When a (100) slab of CaMgH4 (calcium magnesium hydride) (space group P21/m, no. 11) (film thickness 11.5 Å) is calculated with DFT-PBEsol, the calculated minimum direct band gap is 2.794 eV.
When a neutral N monovacancy in ZrMoN2 (zirconium molybdenum nitride) (space group P3m1, no. 156) (-0.5% biaxial strain in the (0001) plane of the ordered structure, 36-atom supercell, referenced to the pure elements) is calculated with DFT (LDA) (remark: doubtful: it includes the strain energy of another functional's geometry), the E_f is 1.61 eV.
When Ti substituting for V in Li2CuVS4 (space group P-42m) (1 in 4) is calculated with DFT-PBE (remark: doubtful: it includes the strain energy of another functional's geometry), the ΔE_sub is -0.06 eV.
We ran DFT-PBEsol on the (11-20) surface of TiW2CN2 (space group P-6m2) (8.6 Å film) and found that its N(E) within ~0.2 eV of E_F is 0.522 states/eV per atom.
When matlockite-type PbFBr is calculated with DFT-PBEsol, the lattice parameter along the a axis is 4.145 Å and the unit-cell edge length c is 7.540 Å. When it is measured, a = 4.18, c = 7.59 Å.
We ran DFT-PBE on a (010) slab of HfFeSi (hafnium iron silicide) (space group Pnma, no. 62) (film thickness 7.9 Å) (remark: doubtful) and found that its E_vac − E_F is 4.14 eV.
When a (10-10)-cut slab of SnCu intermetallic (approx. thickness 11 Å, Ti instead of the outermost Sn) is calculated with DFT-PBEsol (remark: doubtful), the N(E) within ~0.2 eV of E_F is 0.432 states/eV per atom.
When a neutral B monovacancy (site 2 of 3) in GaB3As3Sb (space group Pmm2, no. 25) (32-atom host supercell, chemical potentials taken from the elemental phases) is calculated with PET-OMAD-S+D3(BJ) (machine-learned potential), the E_f is 0.55 eV.